Simulation summary

| formula | symmetry | method | result | experimental value |
|---|---|---|---|---|
| Rb3AlF6 | Fm-3m | r²SCAN | calculated smallest direct gap 7.22 eV | - |
| CaB2O4 | C2/c | GGA-PBE | ΔEf -2.70 eV per atom | CaB2O4 (orthorhombic): formation enthalpy = -2077 kJ/mol, or -3.075 eV/atom (298 K) |
| Mn2Au3 | I4/mmm | r²SCAN | density 13.97 g/cm³; E_hull (compound itself excluded from the hull) -8 meV atom⁻¹; cohesive energy 3.67 eV per atom; DOS(EF) 0.27 per eV per atom | - |
| LaSe2 | P21/c | HSE06+D3 | calculated Eg 0.52 eV | LaSe2 (P21/c): band gap = 1.06 eV (film, optical transmission) |
| K3MnO3I | P63/m | r²SCAN | atomic volume 23.9 Å^3/atom | - |
| TlSrPbTaO6 | P21 | r²SCAN | atomic volume 14.2 Å^3/atom | - |
| NaVMoO6 | Cm | r²SCAN | net magnetization 0.00 Bohr magnetons per atom | - |
| BaSr3(O2)4 | Cmmm | r²SCAN | ΔEf -2.07 eV per atom | - |
| NiTaO4 | P2/c | r2SCAN+U | ΔEf -2.20 eV per atom | - |
| BaSrI4 | P212121 | HSEsol | ΔEf -1.95 eV per atom | - |
| CsNO3 | P63mc | r2SCAN+rVV10 | incompressibility 16 GPa | CsNO3 (P31): bulk modulus = 19.2 GPa |
| LaInGaH | P-6m2 | r²SCAN | atomic volume 20.1 Å^3/atom | - |